{"compound": "CsLaCdTe3", "space_group": "Cmcm", "method": "HSE06, with r²SCAN's spin-orbit correction", "calculated band gap E_g in the photovoltaic cell [eV]": 2.25}
{"compound": "AgCd2AlS4", "space_group": "I-42m", "method": "HSE06, with r²SCAN's spin-orbit correction", "calculated band gap E_g in the photovoltaic cell [eV]": 2.50}
{"compound": "Mg₂Cd₂Te₃Se", "space_group": "Cmm2, orthorhombic", "system": "light: 638, lifetime: 1, gap: HSE06, bands: semilocal", "method": "HSE06, with r²SCAN's spin-orbit correction", "calculated band gap E_g in the photovoltaic cell [eV]": 1.98}
{"compound": "Au2I3Cl", "space_group": "P-1", "method": "HSE06, with r²SCAN's spin-orbit correction", "calculated band gap E_g in the photovoltaic cell [eV]": 0.75}
{"compound": "BaZnOSe", "space_group": "Cmcm, orthorhombic", "system": "light: lamp, lifetime: 1, gap: HSE06, bands: semilocal", "method": "HSE06, with r²SCAN's spin-orbit correction", "calculated band gap E_g in the photovoltaic cell [eV]": 2.97}
{"compound": "Cd₂TeSe", "space_group": "P4̄m2, tetragonal", "method": "HSE06, with r²SCAN's spin-orbit correction", "calculated band gap E_g in the photovoltaic cell [eV]": 1.14}
{"compound": "Ga₂AlTe₃", "space_group": "C2/m, monoclinic", "system": "light: 638, lifetime: 1, gap: HSE06, bands: semilocal, shift: -0.16", "method": "HSE06, with r²SCAN's spin-orbit correction and a shift set by hand", "remark": "with an input set by hand", "calculated band gap E_g in the photovoltaic cell [eV]": 1.70}
{"compound": "Mg₂ZnP₂", "space_group": "P3m1, trigonal", "method": "HSE06, without spin-orbit coupling", "calculated band gap E_g in the photovoltaic cell [eV]": 1.65}
{"compound": "Si₂BP", "space_group": "I2₁2₁2₁, orthorhombic", "system": "light: 520, lifetime: 1, gap: HSE06, bands: semilocal", "method": "HSE06, without spin-orbit coupling", "calculated band gap E_g in the photovoltaic cell [eV]": 0.70}
{"compound": "CuGa₃As₂Se₂", "space_group": "P4̄m2, tetragonal", "method": "HSE06, with r²SCAN's spin-orbit correction", "calculated band gap E_g in the photovoltaic cell [eV]": 0.99}
{"compound": "irarsite (IrAsS)", "space_group": "P2₁3, cubic", "system": "light: lamp, lifetime: 1, gap: G0W0, bands: semilocal", "method": "G0W0 from r²SCAN, with r²SCAN's spin-orbit correction", "calculated band gap E_g in the photovoltaic cell [eV]": 2.19}
{"compound": "Cd₅Te₄Se", "space_group": "P3m1, trigonal", "method": "HSE06, with r²SCAN's spin-orbit correction", "calculated band gap E_g in the photovoltaic cell [eV]": 0.92, "lab value": "Cd5Te4Se (alloy, F-43m): band gap 1.43 eV (photoluminescence)"}